First-principles data

Q: What does MACE-MPA-0 (machine-learned potential) give for Al8 Co4 Ir1 Ni2 Pt1 in #42?
A: The cell volume per atom is 12 Å3/atom.

Task: estimate the B1WC result for the silver aluminum gallium sulfide Ag3AlGa2S6 in #159.
Answer: calculated band-gap energy 2.1 eV

Q: What does r²SCAN+D3(BJ) give for NbMo3Se7Te in P3m1?
A: The cell volume per atom is 21 Å3/atom.

Task: estimate the HSE06 result for the bismuth sulfide Bi2S3 in #159 (+0.8% equibiaxial strain in (0001)).
Answer: calculated minimum direct band gap 1.916 eV, orientationally averaged effective hole mass (harmonic average) 1.359 m_0, ΔE vs. the undeformed cell 0.405 meV atom⁻¹ and average in-plane stress (tensile positive) 0.365 GPa
Experimentally, Bi2S3 (Pnma) has a smallest direct gap of 1.7 eV (electrodeposited film).

Task: estimate the PBEsol result for BaGdO6I in P312.
Answer: density ρ 5.667 g/cc, mean distance to the closest neighbouring atom 2.031 Å, lattice constant a 5.676 Å, c 5.435 Å and Gd-site bond length averaged over the 6 nearest neighbours 2.288 Å

Task: estimate the r2SCAN result for the In-Bi compound InBi in #187 (uniaxial strain ∥ [0001]: +2%).
Answer: cell volume per atom 30 Å3/atom
As measured, unstrained InBi (P4/nmm) has a volume of 29.88 Å³/atom (diffraction).

Q: What does GW (G₀W₀@HSE06) give for W2MoSe6 in P-6m2 (+1.5% biaxial strain in the (0001) plane, other dimensions held)?
A: The calculated minimum direct band gap is 1.937 eV.

Task: estimate the LDA+SOC result for a sheet of Al2SeS (on the lattice of Ga2SeS).
Answer: EA 4.2 eV

Q: What does SevenNet-0 (machine-learned potential) give for the tungsten aluminum carbide W2AlC in #194?
A: The C44 is 33.55 GPa, the ν_VRH is 0.392, the polycrystalline P-wave velocity is 4.532 km s⁻¹, the S-wave velocity of the polycrystalline material is 1.908 km s⁻¹ and the elastic-constant Debye temperature TD is 270.3 K.

Q: What does r2SCAN give for Cu1 In3 Rh1 Y3 Zn1 in #190?
A: The density ρ is 7.279 g/cc, the mean distance to the closest neighbouring atom is 2.850 Å, the lattice constant a is 7.448 Å, the c is 8.007 Å and the In-site bond length averaged over the 12 nearest neighbours is 3.116 Å.

Task: estimate the PBEsol result for Hg1 S2 Se1 Zn2 in #160.
Answer: ΔEf -0.5 eV/atom

Q: What does AM05 give for MnCoNi2Al4 in P4/mmm?
A: The electronic density of states near the Fermi level (within about 0.2 eV) is 0.638 states/eV per atom.

Task: estimate the mBEEF result for the Ag-Bi compound AgBi2 in #164 (cell parameters taken from HgBi2).
Answer: electronic density of states near the Fermi level (within about 0.2 eV) 0.505 states/eV per atom

Q: What does r2SCAN give for the Y-In-Al compound Y3In4Al2 in #12?
A: The lattice constant a is 10.99 Å, the lattice constant b is 4.776 Å, the c is 8.994 Å, the density ρ is 6.079 g/cc, the mean distance to the closest neighbouring atom is 2.882 Å and the β (conventional cell) is 115.5 °.

Task: estimate the HSEsol result for the lithium chromium hydride Li3CrH6 in #12 (remark: doubtful).
Answer: electron effective mass m* 0.97 m_0

Task: estimate the SevenNet-0 (machine-learned potential) result for Hf3NbO8 in Cmmm (remark: without LO-TO splitting).
Answer: highest phonon wavenumber at q = 0 (without LO–TO splitting) 617 cm-1

Task: estimate the HSE12 result for double perovskite Ba2ZnMoO6.
Answer: calculated band-gap energy 4.2 eV

Q: What does SG4 give for the ytterbium rhodium boride YbRh3B2 in #191?
A: The ΔEf is -0.8 eV/atom.

Task: estimate the r2SCAN result for Ti5WCo4 in P4/mmm (at 5 GPa).
Answer: cell volume per atom 13 Å3/atom

Task: estimate the r2SCAN result for Ge6 S1 Te5 in #12 (remark: doubtful: it includes the strain energy of another functional's geometry).
Answer: ΔEf 0.0 eV/atom

Task: estimate the PET-MAD-S 1.6 (machine-learned potential) result for the Ca-Au-In compound CaAu4In2 in #139.
Answer: cell volume per atom 21 Å3/atom

Q: What does r2SCAN give for Pb3 Se1 Te2 in #65?
A: The cell volume per atom is 30 Å3/atom.

Task: estimate the PBEsol result for the chromium phosphide Cr3P4 in #71.
Answer: ΔEf -0.4 eV/atom

Q: What does PBEsol give for the Ni-Pt-Cu compound Ni3Pt4Cu in #123?
A: The cell volume per atom is 13 Å3/atom.

Q: What does MS1 give for Sr2Au6Ge in Fm-3m?
A: The cell volume per atom is 22 Å3/atom.

Q: What does PBEsol give for the titanium tungsten nickel silicide TiWNiSi3 in #38?
A: The electronic density of states near the Fermi level (within about 0.2 eV) is 0.509 states/eV per atom.

Task: estimate the HSE06 result for the barium magnesium antimonide Ba2Mg2Sb3 in #12 (uniaxial strain ∥ [001]: +0.5%).
Answer: calculated band-gap energy 0.8 eV

Task: estimate the rigid-ion Morse (force field) result for ordered Ba0.5Sr0.5ZrO3 in #38 (remark: doubtful).
Answer: cell volume per atom 15 Å3/atom

Task: estimate the r²SCAN+rVV10 result for the Y-Ru-Ni compound Y4RuNi3 in #139 (ordered, space group I4/mmm, 42% unlike pairs).
Answer: cell volume per atom 19 Å3/atom

Q: What does HSE06 give for C4 Nb2 Si1 Ta1 in #156 (ordered, space group P3m1, 10% unlike pairs)?
A: The electronic density of states near the Fermi level (within about 0.4 eV) is 0.340 states/eV per atom.

Task: estimate the AM05 result for CsCl-type RuAl.
Answer: electronic density of states near the Fermi level (within about 0.2 eV) 0.772 states/eV per atom and average Fermi velocity 5.708 10⁵ m/s

Task: estimate the M08-SO result for C1 O2 in #136 (input structure in space group P42/mnm).
Answer: calculated band-gap energy 10.8 eV